Simulation summary

r2SCAN gives cesium magnesium molybdenum phosphide (Cs4Mg2MoP4) (space group P-42m) a theoretical least direct gap of 0.58 eV.
HSE06 predicts that Hf3TeSe2S3 (space group Cm) has a theoretical least direct gap of 1.86 eV.
HSE06 predicts that LiLu2SbO6 (space group R3) has a theoretical least direct gap of 5.46 eV and a density of 7.60 g/cm³.
HSE06 gives Th3O4S2 (space group Pnma) a theoretical least direct gap of 3.14 eV.
HSE06 predicts that α′-Ca(BH4)2 (space group I-42d) has a theoretical least direct gap of 6.67 eV, a density of 1.02 g/cm³ and an energy above competing phases of 21 meV/atom. As measured, Ca(BH4)2 (phase not stated) has a density of 1.069 g/cm³.
HSEsol predicts that cesium thallium gold bromide (CsTlAu2Br6) (space group I-4m2) has a theoretical least direct gap of 1.01 eV, a theoretical band gap with spin-orbit coupling of 0.96 eV, a density of 6.16 g/cm³ and an energy above competing phases of 22 meV/atom.
HSEsol predicts that Sr2SiSe4 (space group Ama2) has a theoretical least direct gap of 3.41 eV, a density of 4.42 g/cm³ and an energy above competing phases of -27 meV/atom.
PBE gives Mn2OS (space group P-4m2) a theoretical least direct gap of 1.08 eV.
PBE predicts that Ba2DySbO6 (space group Fm-3m) (remark: 4f levels left out) has a theoretical least direct gap of 3.54 eV. Experiment gives it a band gap of 4.52 eV (UV-Vis reflectance).
HSE06 predicts that Ba3Ho4O9 (space group P-6) (remark: 4f levels left out) has a theoretical least direct gap of 4.69 eV.
HSE06 predicts that defect chalcopyrite CdAl2Te4 has a theoretical least direct gap of 2.52 eV.
HSE06 predicts that lanthanum beryllium scandium sulfide (La3BeScS7) (space group P63) has a theoretical least direct gap of 2.03 eV, a density of 4.18 g/cm³ and an energy above competing phases of 59 meV/atom.